Computed values

SevenNet-l3i5 (machine-learned potential) gives Ge3Si2Sn (Imm2, No. 44) (uniaxial [010] strain of -2%) a cell volume per atom of 23.8 Å3/atom.

PBE predicts that Na2Pt (P6_3/mmc, No. 194) (biaxial ε_∥ = +1%, (10-10) plane) has a cell volume per atom of 21.9 Å3/atom.

Experiment gives MgAg (Pm-3m) a volume of 18.00 Å³/atom (diffraction). PW91 predicts that B2 MgAg (Pm-3m) has a cell volume per atom of 18.5 Å3/atom.

PET-MAD-S 1.6 (machine-learned potential) gives AgCu2Pb (F-43m) a cell volume per atom of 16.9 Å3/atom.

PET-MAD-S 1.6 (machine-learned potential) gives Cd2Sn2Ti2Zr (Fmmm, No. 69) a cell volume per atom of 20.3 Å3/atom.

SevenNet-0 (machine-learned potential) gives MnNa2O8V3 (R3, No. 146) (remark: not the ground state) a cell volume per atom of 11.9 Å3/atom.

PBE gives Mn3Sb2Ta3 (Pmm2, No. 25) (biaxial ε_∥ = +2.4%, (010) plane) a cell volume per atom of 17.2 Å3/atom.

PET-OMat-S (machine-learned potential) predicts that Cd3Hg3MgTe7 (R3m, No. 160) (biaxial ε_∥ = +2%, (0001) plane) has a cell volume per atom of 37.3 Å3/atom.

PBE predicts that Li2TaVO6 (R3) has a cell volume per atom of 10.3 Å3/atom.

PBE predicts that WMoO6 (P4mm) has a cell volume per atom of 14.4 Å3/atom.

PBE+D3(BJ) gives Zn3In2Te6 (P3m1) a cell volume per atom of 30.5 Å3/atom.

r2SCAN gives HfO8TaTi2 (Pmmm, No. 47) a cell volume per atom of 11.4 Å3/atom.